1. ZnCa2N2 (I4/mmm), under an applied pressure of 16 GPa: HSEsol calculated minimum direct energy gap 2.071 eV [observed: ZnCa2N2 (crystalline ZnCa2N2, I4/mmm) at ambient pressure: smallest direct gap 1.9 eV (powder)]
2. w-BN (P63mc), under an applied pressure of 8 GPa: DFT-PBE calculated minimum direct energy gap 8.400 eV [observed: BN (hexagonal (layered), P63/mmc): smallest direct gap 6.42 eV (film, 300 K, photocurrent excitation spectroscopy)]
3. Mg2SrN2 (P-3m1), with the lattice vectors of CaMg2N2: hybrid DFT (HSE06) calculated minimum direct energy gap 3.575 eV
4. wurtzite BP, +3% strain applied along the [0001] axis: GW (G0W0@PBE) calculated minimum direct energy gap 3.438 eV [observed: BP (F-43m): smallest direct gap 4.25 eV (film, photo- and electroreflectance)]
5. rock-salt NaBr (Fm-3m): GW (G0W0@PBE) calculated minimum direct energy gap 6.584 eV [observed: optical gap 6.7 eV (lowest absorption peak)]
6. YKS2 (R-3m), under an applied pressure of 4 GPa: HSE06@PBE calculated minimum direct energy gap 3.925 eV
7. GaBP2 (P3m1): GW (G0W0@LDA) calculated minimum direct energy gap 1.799 eV
8. AlAs, (001) biaxial strain, ε = -2.25%: hybrid DFT (HSE06) calculated minimum direct energy gap 3.018 eV [observed: unstrained AlAs (zinc blende, F-43m): smallest direct gap 2.9 eV (photoresponse of surface barrier contact)]
9. Al2GaInP4 (I-42m): DFT-PBEsol calculated minimum direct energy gap 1.644 eV
10. vacancy-ordered double perovskite Rb2SnCl6 (Fm-3m), at 1.5 GPa: DFT (r2SCAN) calculated minimum direct energy gap 2.941 eV [observed: Rb2SnCl6 (Fm-3m) at ambient pressure: optical gap 4.42 eV (powder, diffuse reflectance)]
11. ordered InP0.5As0.5 (P3m1): GW (G0W0@PBE) calculated minimum direct energy gap 0.583 eV
12. rock-salt NaF (Fm-3m), uniaxially strained by +2% along [111], zero transverse strain: HSE06@PBE calculated minimum direct energy gap 8.306 eV [observed: unstrained NaF (Fm-3m): band gap 11.5 eV]
13. zinc-blende ZnSe (F-43m), -1% uniaxial strain along [001]: GW (G0W0@PBE) calculated minimum direct energy gap 2.341 eV [observed: unstrained ZnSe (F-43m): band gap 2.6 eV (300 K)]
14. Bi2Mg2Ca (P-3m1): DFT-PBEsol calculated minimum direct energy gap 0.506 eV
15. ZnHgCdTe3 (P3m1): HSE06@PBE calculated minimum direct energy gap 0.950 eV
16. fluorite CdF2 (Fm-3m), -2% strain applied along the [001] axis: HSE06@PBE calculated minimum direct energy gap 5.631 eV [observed: unstrained CdF2 (Fm-3m): smallest direct gap 8.7 eV]